First-principles data

6R-TaS2 (R3m), neutral S vacancy (site 1 of 4), 24-atom cell, Ta-rich by rVV10 → E_f 1.70 eV
Hf₂S₂TeSe (P3m1), neutral Se on the Te site (Se_Te) (site 1 of 2), 36-atom supercell, referenced to the pure elements by optB88-vdW (remark: doubtful: it includes the strain energy of another functional's geometry) → E_f -0.99 eV
Nb₂Si₃C₅ (Imm2), B dopant on a C site (B_C) (site 3 of 3), 20% B doping by AM05 → density of electronic states g(E) within roughly 0.4 eV on either side of the Fermi level 0.352 states/eV per atom
Al₂B₃N₅ (R3m), neutral missing B atom (V_B) (site 3 of 3), 40 atoms/cell by HSEsol (remark: doubtful: the moment doesn't fit the electron count, so bands are partly filled on this k-mesh) → theoretical widest band gap in the vicinity of the Fermi level 1.456 eV, theoretical energy gap between occupied and unoccupied states 0.000 eV, net spin magnetic moment per cell 1.5 μ_B, maximum site-projected spin moment 0.569 μ_B
Cu3In2GaS3Se3 (P31m) by PET-MAD-S 1.6 (machine-learned potential) → enthalpy of formation -0.52 eV per atom
GeSb₂SeTe₃, neutral missing Sb atom (V_Sb) (next to 3 Se and 3 Te) in a sheet, 28-atom supercell, referenced to the pure elements by PBEsol → E_f 0.72 eV
orthorhombic tridymite (SiO2) (C2221), (110) surface, 13.1 Å film by HSE06@PBE → theoretical direct band gap 3.655 eV [lab value: bulk SiO2 (P42/mnm): optical gap = 8.75 eV (single crystal, 290 K, optical absorption threshold)]
alpha-PbO2-type SnO2 (Pbcn), (010) surface, 11.7 Å film by PBE → avg. NN distance r_NN 2.031 angstrom, extent of the slab's atomic coordinates along the surface normal 10.51 angstrom, closest atom–atom distance 1.997 angstrom